Computed values

## orthorhombic Sc₉Cl₁₁ (Amm2)
r²SCAN results
maximum on-site magnetic moment: 0.28 Bohr magnetons
saturation magnetization: 0.01 T
spin polarization ratio at the Fermi energy (absolute value): 13 %
FM stabilisation energy against the most favourable competing order: 0.0 meV per magnetic atom

## orthorhombic Ti₃Cu₄Si₄ (Immm)
r²SCAN results
maximum on-site magnetic moment: 0.43 Bohr magnetons
saturation magnetization: 0.10 T
spin polarization ratio at the Fermi energy (absolute value): 1 %
FM stabilisation energy against the most favourable competing order: 7 meV per magnetic atom

## triclinic Ag₅Pb₂O₆ (P1)
r²SCAN results
maximum on-site magnetic moment: 0.32 Bohr magnetons
saturation magnetization: 0.00 T
FM stabilisation energy against the most favourable competing order: -14.9 meV per magnetic atom

## monoclinic Y₂Mn₃Fe (C2/m)
GGA-PBE results
maximum on-site magnetic moment: 2.34 Bohr magnetons
saturation magnetization: 0.40 T
spin polarization ratio at the Fermi energy (absolute value): 23 %
FM stabilisation energy against the most favourable competing order: -78 meV per magnetic atom

## rhombohedral strontium ferrate(IV) (R3m)
r²SCAN results
maximum on-site magnetic moment: 3.49 Bohr magnetons
saturation magnetization: 0.00 T
FM stabilisation energy against the most favourable competing order: -25 meV per magnetic atom
observed: SrFeO3 (Pm-3m): saturation moment per atom = 0.7 μB (in a saturating field, 4 K, pulsed-field magnetization along [111]); SrFeO3 (perovskite, Pm-3m): ordered moment = 2.7 μB (for Fe, 77 K, helical spin structure)

## tetragonal KNaVF₆ (P4/nmm)
r²SCAN results
remark: the magnetic order is undecided
maximum on-site magnetic moment: 0.75 Bohr magnetons
saturation magnetization: 0.08 T
FM stabilisation energy against the most favourable competing order: 0.0 meV per magnetic atom

## monoclinic LiGdO₂ (P2₁/c)
GGA-PBE results
maximum on-site magnetic moment: 6.80 Bohr magnetons
saturation magnetization: 0.00 T
FM stabilisation energy against the most favourable competing order: -6 meV per magnetic atom

## tetragonal KSrNbTcO₆ (P4mm)
r²SCAN results
maximum on-site magnetic moment: 1.44 Bohr magnetons
saturation magnetization: 0.00 T
spin polarization ratio at the Fermi energy (absolute value): 0.0 %
FM stabilisation energy against the most favourable competing order: -384 meV per magnetic atom

## rhombohedral Ba₂CrNbO₆ (R3m)
r²SCAN results
maximum on-site magnetic moment: 2.26 Bohr magnetons
saturation magnetization: 0.00 T
FM stabilisation energy against the most favourable competing order: -116 meV per magnetic atom

## trigonal manganese(IV) oxide (P3̄m1)
r2SCAN+U results
maximum on-site magnetic moment: 2.56 Bohr magnetons
saturation magnetization: 0.63 T
FM stabilisation energy against the most favourable competing order: -1 meV per magnetic atom
observed: MnO2 (P42/mnm): ordered moment = 2.34 μB (for Mn)

## orthorhombic BaPr₂NiO₅ (Immm)
r²SCAN results
remark: 4f moments left out
maximum on-site magnetic moment: 1.55 Bohr magnetons
saturation magnetization: 0.00 T
FM stabilisation energy against the most favourable competing order: -79 meV per magnetic atom

## orthorhombic Ce₃Co₂Pd₂P₄ (Immm)
r²SCAN results
maximum on-site magnetic moment: 1.13 Bohr magnetons
saturation magnetization: 0.08 T
spin polarization ratio at the Fermi energy (absolute value): 28 %

## monoclinic CaFe₅As₃ (P2₁/m)
r²SCAN results
maximum on-site magnetic moment: 3.15 Bohr magnetons
saturation magnetization: 0.31 T
spin polarization ratio at the Fermi energy (absolute value): 15 %
FM stabilisation energy against the most favourable competing order: -56 meV per magnetic atom

## cubic MgCo₂Ge (Fm3̄m)
r²SCAN results
maximum on-site magnetic moment: 0.89 Bohr magnetons
saturation magnetization: 0.00 T
spin polarization ratio at the Fermi energy (absolute value): 0.0 %
FM stabilisation energy against the most favourable competing order: -48.8 meV per magnetic atom

## tetragonal Mn₄CoB₂P (I4/mcm)
r²SCAN results
maximum on-site magnetic moment: 2.70 Bohr magnetons
saturation magnetization: 1.76 T
spin polarization ratio at the Fermi energy (absolute value): 32 %
FM stabilisation energy against the most favourable competing order: 58 meV per magnetic atom

## MnVO3(AsO4) (P1)
r²SCAN results
maximum on-site magnetic moment: 2.42 Bohr magnetons
saturation magnetization: 0.00 T
FM stabilisation energy against the most favourable competing order: -7 meV per magnetic atom

## orthorhombic Co₈H (Cmmm)
r²SCAN results
maximum on-site magnetic moment: 2.00 Bohr magnetons
saturation magnetization: 1.91 T
spin polarization ratio at the Fermi energy (absolute value): 63 %
FM stabilisation energy against the most favourable competing order: 225.7 meV per magnetic atom

## tetragonal Mn₂NiPtSb₂ (P4̄m2)
r²SCAN results
maximum on-site magnetic moment: 4.00 Bohr magnetons
saturation magnetization: 0.86 T
spin polarization ratio at the Fermi energy (absolute value): 47 %
FM stabilisation energy against the most favourable competing order: 136 meV per magnetic atom

## monoclinic Na₃Ni₂AlO₆ (C2)
r2SCAN+U results
maximum on-site magnetic moment: 1.67 Bohr magnetons
saturation magnetization: 0.00 T
FM stabilisation energy against the most favourable competing order: -2 meV per magnetic atom

## NaMnF3 (Pnma)
r²SCAN results
maximum on-site magnetic moment: 4.21 Bohr magnetons
saturation magnetization: 0.00 T
FM stabilisation energy against the most favourable competing order: -37 meV per magnetic atom

## triclinic Na₂Li₅Cu₂Cl₁₁ (P1̄)
r²SCAN results
remark: the magnetic order is undecided
maximum on-site magnetic moment: 0.58 Bohr magnetons
saturation magnetization: 0.06 T
FM stabilisation energy against the most favourable competing order: 0.0 meV per magnetic atom

## orthorhombic NaMn₂HO₂ (Cmc2₁)
r²SCAN results
maximum on-site magnetic moment: 3.60 Bohr magnetons
saturation magnetization: 0.00 T
FM stabilisation energy against the most favourable competing order: -196.8 meV per magnetic atom

## tetragonal iron(IV) fluoride (I4₁md)
GGA-PBE results
maximum on-site magnetic moment: 2.81 Bohr magnetons
saturation magnetization: 0.00 T
FM stabilisation energy against the most favourable competing order: -27 meV per magnetic atom

## triclinic Sr₂CmTaO₆ (P1)
r²SCAN results
maximum on-site magnetic moment: 6.37 Bohr magnetons
saturation magnetization: 0.00 T
FM stabilisation energy against the most favourable competing order: -6 meV per magnetic atom